Simulation summary

## Mg4ZnHgAs4 (space group #156)
r2SCAN meta-GGA results
strong-absorption onset (α = 10 μm⁻¹): 1.732 eV
589 nm reflectivity: 41.59 %
index of refraction at 589 nm: 4.294
imaginary refractive index (589 nm): 1.174
index of refraction at 193 nm: 1.131
imaginary refractive index (193 nm): 2.549

## MnAl2GeO6 (space group R3)
GW (G0W0@r²SCAN) results
calculated band gap Eg: 4.50 eV

## YbNiIn2 (space group #63), -3% [010] uniaxial strain
HSE06 hybrid DFT results
calculated band gap Eg: 0.00 eV

## Ti3TaCo4Al4 (space group #25), ε_biax = +1% in the (001) plane, all other strains zero
r2SCAN meta-GGA results
N(E) within ~0.4 eV of EF: 0.949 states/eV per atom
elastic strain energy: 3.035 meV/atom
average in-plane stress (tensile positive): 3.400 GPa

## CoRhF6 (space group #148)
DFT (PBEsol) results
calculated band gap Eg: 0.00 eV

## UIrGa5 (space group #123), +1.5% [100] uniaxial strain
DFT (PBEsol) results
N(E) within ~0.2 eV of EF: 0.593 states/eV per atom
elastic strain energy: 2.554 meV/atom
longitudinal stress in uniaxial tension (+) or compression (−): 3.118 GPa

## LuZnPO (space group R-3m), +2.4% uniaxial strain along [0001], other dimensions held
DFT (PBEsol) results
elastic strain energy: 5.194 meV/atom
longitudinal stress in uniaxial tension (+) or compression (−): 4.544 GPa

## K2In2S3Te (space group C2)
HSE06 hybrid DFT results
atomic volume: 32.5 A^3/atom

## LaFeSi (space group #129)
r2SCAN meta-GGA results
atomic volume: 20.1 A^3/atom

## wurtzite magnesium selenide (space group #186), -2.25% [11-20] uniaxial strain
WC results
effective mass of electrons: 0.18 m_e

## MgZrTe2 (space group #194)
r2SCAN meta-GGA results
atomic volume: 25.3 A^3/atom

## U2Pd2Sn (space group P4/mbm)
r2SCAN meta-GGA results
remark: doubtful: the cell isn't fully relaxed
magnetization M: 1.07 μ_B/atom

## WIr2Co (space group I4/mmm), spins parallel
DFT (PBEsol) results
a-axis length: 3.812 Å
c lattice constant: 7.464 Å
density: 19.20 g/cm^3
⟨dNN⟩: 2.667 Å

## BaYCuTe3 (space group #63)
DFT (PBEsol) results
E_f: -1.26 eV atom⁻¹

## calcium hydride (CaH2) (space group #225), -0.5% equibiaxial strain in (001)
LAK results
elastic strain energy: 0.121 meV/atom
average in-plane stress (tensile positive): -0.562 GPa

## Ba4CoAu (space group #12)
MACE-MPA-0 (machine-learned potential) results
incompressibility: 12 GPa

## L12 FePt3, -0.8% [111] uniaxial strain
r2SCAN meta-GGA results
remark: not the ground state
magnetization M: 1.17 μ_B/atom
lab value: unstrained FePt3 (disordered, Fm-3m): saturation moment per atom 1 μB (disordered by plastic deformation, 24.9 at.% Fe)

## Be2Zn5S7 (space group #160), +3% equibiaxial strain in (0001)
PET-MAD-S 1.6 (machine-learned potential) results
elastic strain energy: 15.96 meV/atom
average in-plane stress (tensile positive): 4.490 GPa

## Co2Cu3In5 (space group #156)
r2SCAN meta-GGA results
remark: doubtful
N(E) within ~0.2 eV of EF: 0.502 states/eV per atom

## NaBrF6 (space group #166)
DFT (PBEsol) results
remark: doubtful: the cell is unstable against strain in DFT
second-order elastic constant C11: 0.10 GPa
second-order elastic constant C12: 38.48 GPa
second-order elastic constant C13: 18.45 GPa
second-order elastic constant C33: 47.95 GPa
second-order elastic constant C44: 6.20 GPa

## PtNi4Zn (space group #65), AFM, alternating (001) planes
r2SCAN meta-GGA results
calculated band gap Eg: 0.00 eV

## Hf3AuN (space group #221), +2% equibiaxial strain in (110)
rVV10 results
atomic volume: 17.8 A^3/atom

## C26H12F6P2S4 (space group P-1)
rev-vdW-DF2 results
remark: doubtful: it includes the strain energy of another functional's geometry
E_f: -0.20 eV atom⁻¹

## O3-sodium cobalt oxide, +1% [1-100] uniaxial strain
GLLB-SC results
calculated band gap Eg: 2.43 eV

## CdCoO2 (space group P4/mmm)
r2SCAN meta-GGA results
second-order elastic constant C12: 135.7 GPa
second-order elastic constant C13: 105.8 GPa
second-order elastic constant C33: 226.5 GPa
second-order elastic constant C44: 49.52 GPa
maximum local spin moment: 2.687 Bohr magnetons
Voigt-Reuss-Hill Poisson ratio ν_VRH: 0.333

## C10H12P2O4 (space group P-1)
DFT-LDA results
remark: doubtful: it includes the strain energy of another functional's geometry
E_f: -0.34 eV atom⁻¹

## Al4N2PAs (space group #160), +1.2% equibiaxial strain in (11-20)
r2SCAN meta-GGA results
lattice strain perpendicular to the (11-20) planes: -0.749 %

## HfPd (space group #129)
SCAN results
E_f: -0.70 eV atom⁻¹
lab value: HfPd (Cmcm): formation enthalpy -134.8 kJ/mol (high-temperature mixing calorimetry at 1400 K)

## Pb2Nd2ZnW2O12 (space group #148)
LDA+U+SOC results
maximum local spin moment: 2.778 Bohr magnetons
largest magnitude of the atomic orbital moment μL: 4.317 Bohr magnetons

## Ru4NiPt3Al8 (space group #139)
r2SCAN meta-GGA results
atomic volume: 13.3 A^3/atom

## Sc2AuIn (space group #123)
PET-MAD-S 1.6 (machine-learned potential) results
second-order elastic constant C44: 45.51 GPa
Voigt-Reuss-Hill Poisson ratio ν_VRH: 0.318
isotropic aggregate VP: 3.837 km/s
polycrystalline shear wave velocity: 1.981 km/s
Debye temperature (elastic): 239.5 K

## RuAsTe (space group #4)
PET-OMat-S (machine-learned potential) results
wavenumber of the lowest-lying optical phonon at the Brillouin zone centre (negative if imaginary): 89.05 1/cm